First-principles data

Compound  Symmetry  System  Method  Result  observed
NaY2NbO6  P2_1/c  -  r²SCAN  ΔHf -3.3 eV atom⁻¹  -
delafossite AgRhO2  R-3m  -  r2SCAN+rVV10  average volume per atom 13 Å3/atom  -
Cu2HgI4 (copper(I) tetraiodomercurate(II))  I-4  -  r²SCAN  net magnetization 0.0 μB per atom  -
Zn2HfTiN4  Pc  -  HSE06  calculated min. direct gap 2.86 eV; mass density 7.53 g cm⁻³; formation energy ΔEcp relative to the most competing phases 33 meV per atom  -
Y2Rh3Ir2B4  Fmmm  -  r²SCAN  mass density 10.16 g cm⁻³; cohesive energy (E_coh) 6.57 eV atom⁻¹; total density of states (TDOS) at EF 0.29 per eV per atom  -
VCu4Al  F-43m  -  r²SCAN  average volume per atom 13 Å3/atom  -
hexagonal gallium phosphide  -  -  r2SCANh  calculated energy band gap 2.2 eV  GaP (P63mc): band gap 2.19 eV (nanostructure, film, 10 K, photoluminescence excitation)
BeWN2  R3m  -  r²SCAN  calculated min. direct gap 1.49 eV  -
NaSc(CO3)2  R-3  -  r²SCAN  average volume per atom 11 Å3/atom  -
MgTiF6  Fm-3m  -  PBE  ΔHf -3.5 eV atom⁻¹  -
Li2Co3  P4/nmm  -  PBEsol  ΔHf 0.1 eV atom⁻¹  -
B2 MgAg  -  -  r²SCAN  mass density 6.09 g cm⁻³; formation energy ΔEcp relative to the most competing phases -29 meV per atom; cohesive energy (E_coh) 2.50 eV atom⁻¹; total density of states (TDOS) at EF 0.27 per eV per atom  density 6.111 g/cm³ (beta', single crystal, 77 K)
MgAl2Se4  R-3m  species: Se  r2SCAN+rVV10  reaction energy for release of solid selenium 1.70 eV per Se atom; weight loss as selenium in the first decomposition step 60.1 %  -
LiCo(SO4)F  P-1  -  r2SCAN+U  volume expansion on Li insertion, relative to the empty host 7.0 %; average potential vs. Li metal for complete Li removal 4.84 V; binding energy averaged over all Li atoms in the crystal 4.84 eV atom⁻¹; energy of the fully Li-extracted structure relative to competing phases 34 meV per atom; energy above the convex hull with all lithium removed 34 meV per atom  -
Ca3S2Br2  I4/mmm  -  vdW-DF-cx  ΔHf -2.1 eV atom⁻¹  -
TlAl2ClF6  P4bm  -  r²SCAN  net magnetization 0.0 μB per atom  -
Cr3ZnC  R-3m  -  r²SCAN  shear modulus 97 GPa; E 237 GPa  -
Ra2ScUO6  Fm-3m  -  r²SCAN  calculated min. direct gap 1.94 eV  -
BaVCoAs2  P4/nmm  -  r²SCAN  ΔHf -0.8 eV atom⁻¹  -
ScIn2Sn  P4/mmm  nonmagnetic calculation  r²SCAN  bulk modulus 65 GPa  -
Tl4Ca3Mn2S7  P3m1  -  r²SCAN  average volume per atom 26 Å3/atom  -
Cr2S3 (chromium(III) sulfide)  Fddd  -  r²SCAN  net magnetization 0.0 μB per atom  -
Cs2HgPdF6  I4/mmm  -  r²SCAN  net magnetization 0.0 μB per atom  -
Cs2HgSnTe4  I-42m  -  DD-RSH-CAM with spin-orbit coupling  calculated smallest vertical gap relative to the band gap Eg, both from DD-RSH-CAM 0.70 eV  -